Compound & Symmetry & Case & Method & Remark & Result & observed \\
\hline
monoclinic Co2 O7 P2 & #12 & Zn$_\text{Co}$, 1 of 6 replaced & HSE06 & - & calculated widest DOS gap near the Fermi level E$_F$ 4.782 eV; calculated energy of the lowest unoccupied state relative to the highest occupied state 4.782 eV; total spin moment m$_s$ of the cell 15 Bohr magnetons; largest on-site spin moment 2.725 Bohr magnetons & - \\
trigonal Hg2 Mg1 S4 Zn1 & #156 & Cd$_\text{Hg}$ (site 2 of 2), dopant: Cd, 12.5% & r2SCAN & - & calculated widest DOS gap near the Fermi level E$_F$ 0.900 eV; calculated energy of the lowest unoccupied state relative to the highest occupied state 0.900 eV & - \\
rhombohedral B1 K1 S2 & #167 & Na$_\text{K}$, 1 of 6 replaced & r2SCAN & - & calculated widest DOS gap near the Fermi level E$_F$ 3.048 eV; calculated energy of the lowest unoccupied state relative to the highest occupied state 3.048 eV & - \\
rhombohedral Ag1 Al1 S2 & #166 & Cu$_\text{Ag}$, dopant: Cu, 7.69% & PBEsol & - & calculated widest DOS gap near the Fermi level E$_F$ 1.561 eV; calculated energy of the lowest unoccupied state relative to the highest occupied state 1.561 eV & Ag1 Al1 S2 (I-42d): band gap 3.19 eV (the energy of the direct band-edge exciton, at 300 K, by thermoreflectance spectroscopy, on a single crystal) \\
rhombohedral Cd5 Mg1 Te6 & #146 & neutral Vac$_\text{Te}$ (site 1 of 4), 24-atom host supercell & PBEsol & - & calculated widest DOS gap near the Fermi level E$_F$ 0.959 eV; calculated energy of the lowest unoccupied state relative to the highest occupied state 0.959 eV & - \\
monoclinic Cd1 Se2 Te3 Zn4 & #8 & P$_\text{Te}$ (next to 3 Cd and 1 Zn), 1 of 9 replaced & HSE06 & doubtful & calculated widest DOS gap near the Fermi level E$_F$ 1.195 eV; total spin moment m$_s$ of the cell 0.000 Bohr magnetons; largest on-site spin moment 0.000 Bohr magnetons & - \\
Tl2ReCl6 & Fm-3m & - & DD-r2SCANH & not the ground state & calculated widest DOS gap near the Fermi level E$_F$ 3.752 eV; calculated energy of the lowest unoccupied state relative to the highest occupied state 3.752 eV; largest on-site spin moment 2.695 Bohr magnetons & - \\
monoclinic Ge1 Li2 S4 Sn1 & #8 & - & CAM-B3LYP & - & calculated widest DOS gap near the Fermi level E$_F$ 5.341 eV; calculated energy of the lowest unoccupied state relative to the highest occupied state 5.341 eV & - \\
rhombohedral Cd1 Mg1 Te4 Zn2 & #160 & As$_\text{Te}$ (next to 1 Cd and 3 Zn), 1 of 16 replaced & HSE06 & - & calculated widest DOS gap near the Fermi level E$_F$ 1.790 eV; calculated energy of the lowest unoccupied state relative to the highest occupied state 0.000 eV & - \\
Cd3S2Se & Pmn21 & - & r2SCAN & - & calculated widest DOS gap near the Fermi level E$_F$ 1.196 eV; calculated energy of the lowest unoccupied state relative to the highest occupied state 1.196 eV & - \\
trigonal ordered Cd$_{0.125}$Zn$_{0.875}$O & #156 & neutral Vac$_\text{O}$ (site 5 of 8), 64-atom host supercell & DSH & - & calculated widest DOS gap near the Fermi level E$_F$ 2.231 eV; calculated energy of the lowest unoccupied state relative to the highest occupied state 2.231 eV & - \\
monoclinic Cu4 Ga1 In3 O8 & #10 & neutral Vac$_\text{O}$ (site 2 of 4), 32-atom host supercell & HSE06 & - & calculated widest DOS gap near the Fermi level E$_F$ 1.992 eV; calculated energy of the lowest unoccupied state relative to the highest occupied state 1.992 eV & - \\